Simulation summary

zinc-blende gallium nitride in F$\bar{4}$3m, cubic / r2SCAN / volume: 11.4 Å3/atom [lab value: GaN (P63mc): volume 11.52 Å³/atom (diffraction)]
(11$\bar{2}$0)-oriented GaAuSTe surface in R3m, rhombohedral, 6.4 Å thin film / PBE / conduction band minimum below the vacuum level: 4.51 eV
ReK$_{2}$I$_{4}$Cl$_{2}$ in I4/mmm, tetragonal / SevenNet-0 (machine-learned potential) / formation energy from the elements: -0.98 eV/atom
ordered CdTe$_{0.75}$S$_{0.25}$ in P$\bar{4}$3m, cubic / HSE06@PBE / theoretical bandgap: 1.19 eV
ordered W$_{0.5}$Mo$_{0.5}$Ge$_{0.5}$Si$_{1.5}$ in Cm, monoclinic, gallium dopant on a germanium site ($\mathrm{Ga_{Ge}}$), dopant: Ga, 25% / PBEsol / D(E) averaged from about 0.4 eV below to about 0.4 eV above E$_{F}$: 0.220 states/eV per atom
HfTiGeSi3 in C2, Sb substituting for Ge, 16.7% Sb / rVV10 / D(E) averaged from about 0.4 eV below to about 0.4 eV above E$_{F}$: 0.332 states/eV per atom
(110)-oriented rock-salt lead selenide surface, 13.1 Å thin film / PBEsol / mean nearest-neighbour distance: 2.885 Å / slab thickness d between the centres of the outermost atoms: 10.78 Å / shortest nearest-neighbor distance: 2.864 Å
rhombohedral BaTiO3 in R3m / rigid-ion Morse (force field) (remark: doubtful) / volume: 12.8 Å3/atom [lab value: volume 12.84 Å³/atom (diffraction)]